{"compound": "ZnIn₂SnSb₄", "space_group": "I-42m", "method": "HSE06", "computed band gap [eV]": 0.4}
{"compound": "LiLaSe2", "space_group": "R-3m", "method": "HSE06", "computed least direct gap [eV]": 3.26, "computed band gap with spin-orbit coupling [eV]": 2.40}
{"compound": "ScTe₅", "space_group": "Cmcm", "method": "HSE06", "volume [Å³ per atom]": 36}
{"compound": "ThNiAl", "space_group": "P-62m", "method": "r²SCAN", "mean energy of a set of vacancies [eV]": 1.85}
{"compound": "Cu₁₆MnMo₇O₃₂", "space_group": "P1", "method": "r²SCAN", "largest atomic moment [μB]": 1.57, "magnetisation [T]": 0.02, "lead of parallel spins over the best other order [meV per magnetic atom]": 6}
{"compound": "InNb₃O₉", "space_group": "P2₁", "method": "a search for hops corrected in HSE06 (with a learned potential, which alone relaxed some or all structures)", "remark": "here with no correction for the supercell's size", "migration barrier for interstitial Cu along the easiest path, by HSE06 [eV]": 1.234}
{"compound": "HfZr₃BN₃", "space_group": "Pm-3m", "method": "RPA on RPBE's orbitals, for r2SCAN+rVV10's lowest face", "surface energy by the RPA [J/m²]": 1.84}
{"compound": "La₄Bi₂O₉", "space_group": "P1", "system": "tin replacing bismuth", "method": "the study of a defect in DD-RSH-CAM (with r2SCAN's lattice and size correction)", "defect's donor level by DD-RSH-CAM, below the conduction-band bottom [eV]": 1.35, "defect's acceptor level by DD-RSH-CAM, above the valence-band top [eV]": 3.32, "defect's deepest level by DD-RSH-CAM, from the nearer band edge [eV]": 1.35}
{"compound": "K₂SnTe₃", "space_group": "P-1", "experiment": "K2SnTe3 (Cmce): volume = 36.01 Å³/atom (170 K, diffraction)", "method": "HSE06", "volume [Å³ per atom]": 42}
{"compound": "Na₂ZrO₃", "space_group": "C2/c", "system": "(10-1) face", "method": "r²SCAN", "surface energy [J/m²]": 0.8}
{"compound": "Mn₃Ga₂O₈", "space_group": "C2/m", "method": "a learned potential, on slabs that it relaxed and DFT didn't", "mean surface energy of the equilibrium shape, from slabs that a learned potential relaxed and DFT didn't [J/m²]": 1.23, "share of the equilibrium shape on its main form of face, from slabs that a learned potential relaxed and DFT didn't [%]": 24, "flatness of the equilibrium shape, from slabs that a learned potential relaxed and DFT didn't": 1.34, "elongation of the equilibrium shape, from slabs that a learned potential relaxed and DFT didn't": 1.03, "sphericity of the equilibrium shape, from slabs that a learned potential relaxed and DFT didn't": 0.93}
{"compound": "CrNi2B4", "space_group": "Immm", "method": "r²SCAN", "largest atomic moment [μB]": 1.76, "magnetisation [T]": 0.00, "size of the spin polarisation at Fermi level [%]": 0.00, "lead of parallel spins over the best other order [meV per magnetic atom]": -34}
{"compound": "SrZr(BO₃)₂", "space_group": "R-3", "method": "r²SCAN", "bulk modulus [GPa]": 110}
{"compound": "La₁₅YSi₂₄O₇₂", "space_group": "P1", "method": "r²SCAN", "density [g/cm³]": 4.12, "energy above competing phases [meV/atom]": 43, "cohesive energy [eV/atom]": 6.74}
{"compound": "WP₂O₇", "space_group": "Pa-3", "method": "r2SCAN+U", "density [g/cm³]": 4.17, "energy above competing phases [meV/atom]": 38}
{"compound": "Bi₁₁Sc₁₂O₄₄(PO₄)", "space_group": "C2", "method": "HSEsol", "formation energy [eV per atom]": -2.1}
{"compound": "Sr₂OS", "space_group": "P4/nmm", "method": "HSE06", "computed least direct gap [eV]": 3.75}
{"compound": "Cd3Bi4As2", "space_group": "P-1", "system": "(001) surface", "method": "r2SCAN+rVV10", "work function [eV]": 4.1}
{"compound": "Hf₃TiO₈", "space_group": "I-42m", "method": "r2SCAN+rVV10", "share of the equilibrium shape on {001} [%]": 8.8}
{"compound": "D022 TaNi₃", "space_group": "I4/mmm", "method": "r²SCAN", "bulk modulus [GPa]": 244}
{"compound": "Ca₂SnO₄", "space_group": "Pbam", "method": "the study of doping limits (r2SCAN, against HSE06's band edges)", "n-type doping limit below the conduction-band bottom [eV]": 0.17, "p-type doping limit above the valence-band top [eV]": 1.24}
{"compound": "Pd7Te3", "space_group": "C2/m", "system": "(20-1) surface", "method": "r²SCAN", "remark": "perhaps lowered by a distortion", "surface energy [J/m²]": 0.5}
{"compound": "GeSeS", "space_group": "P2₁/c", "system": "(100) face", "method": "r2SCAN+rVV10", "ionization energy [eV]": 6.3}
{"compound": "Al₇Ta₁₆SbO₄₈", "space_group": "Fmmm", "method": "r²SCAN", "density [g/cm³]": 8.45, "energy above competing phases [meV/atom]": 112, "cohesive energy [eV/atom]": 7.01}